Simulation summary

LiPd [P6̄m2, No. 187] / GGA-PBE / mean atomic volume 14 Å^3/atom [observed: volume = 13.70 Å³/atom (diffraction)]
AgCuTa2O6 [R32] / r²SCAN / calculated band gap 0.9 eV
face-centered cubic Rh / GGA-PBE (remark: doubtful) / N(E) within ~0.2 eV of EF 1.367 states/eV per atom
rock-salt SnS [Fm3̄m, No. 225] / AM05 / mean atomic volume 24 Å^3/atom [observed: volume = 24.39 Å³/atom (diffraction)]
HfTi₃AlN₃ [P3̄m1, No. 164], -1% axial strain in the [0001] direction / CHGNet 0.3.0 (machine-learned potential) / mean atomic volume 12 Å^3/atom
Nb [Im-3m], at 2 GPa / GFN1-xTB (tight binding) / vL (polycrystal) 4.516 km/s / aggregate shear-wave velocity VS 2.210 km/s / θD from elastic constants 278.2 K [observed: Nb (Im-3m) at ambient pressure: longitudinal speed of sound = 5.1 km/s (298 K), transverse speed of sound = 2092 m/s (293 K), Debye temperature = 277 K (low-temperature limit)]
K₃TaO₈ [I4̄2m, No. 121] / r²SCAN / mass per unit volume 3.924 g/cm3 / average nearest-neighbor distance ⟨dNN⟩ 1.847 Å / length of lattice vector a 6.817 Å / lattice parameter c 7.762 Å / average distance from the K site to its first coordination shell 2.916 Å [observed: a = 6.8 Å (powder X-ray diffraction)]
ScGeSe2I [I-4m2] / GGA-PBEsol / Hill shear modulus 13.40 GPa / Hill-averaged Young's modulus 36.50 GPa / elastic constant C11 52.18 GPa / elastic constant C12 36.85 GPa / elastic constant C13 33.56 GPa
LaYTe6 [Amm2] / LDA / mean atomic volume 30 Å^3/atom
NbTiSi2 [Cmmm] / r²SCAN / calculated band gap 0.0 eV
W₃S₄Se₂, nanosheet, ε_biax = +3% in plane / HSE / calculated smallest direct gap 1.972 eV
LaZrNO₂ [Pmma, No. 51] / r²SCAN / E_form -3.0 eV/atom
Si₃CGe₂ [P3m1, No. 156], under biaxial strain of +1% in the (0001) plane / GGA-PBEsol / calculated band gap 0.0 eV
Mg₂ZnO₃ [P3̄m1, No. 164], under biaxial strain of +2% in the (0001) plane / LDA / lowest ω_opt(Γ) (< 0 if imaginary) 140.0 cm⁻¹
ordered W₀.₅Mo₀.₅Se₂ [P6̄m2, No. 187], under biaxial strain of +2% in the (0001) plane / GFN1-xTB (tight binding) / electron band mass 0.95 m₀
La₃ReO₈ [Cmcm, No. 63] / GGA-PBEsol / calculated smallest direct gap 1.846 eV
SrMgSe₂ [R3̄m, No. 166], under biaxial strain of -0.75% in the (0001) plane / PBEsol+D3 / strain energy Es 0.889 meV/atom / avg. in-plane stress (+ = tension) -0.794 GPa
SnSi4C2Ge3 [Cm], +2% uniaxial strain along [001] / optB88-vdW / N(E) within ~0.2 eV of EF 0.056 states/eV per atom
CoPtNi [Imm2], +1.5% uniaxial strain along [100] / r²SCAN / calculated band gap 0.0 eV
LaAuCoGe₂ [I4̄m2, No. 119] / GGA-PBEsol / mean atomic volume 18 Å^3/atom
Nb₂W₃C₂N₃ [Pm, No. 6], +3% (010) biaxial strain, out-of-plane dimension fixed / LDA (remark: doubtful) / strain energy Es 49.19 meV/atom
LaScO₃ [P3m1, No. 156], pressure: 12 GPa / GGA-PBEsol / mean atomic volume 13 Å^3/atom [observed: LaScO3 (Pnma) at ambient pressure: volume = 13.31 Å³/atom (diffraction)]
ordered GaP₀.₅As₀.₅ [P3m1, No. 156] / PET-OMAD-S (machine-learned potential) / mean atomic volume 21 Å^3/atom
ordered Ta₀.₅Nb₀.₅N [P6̄2m, No. 189] / SevenNet-0 (machine-learned potential) / E_form -1.0 eV/atom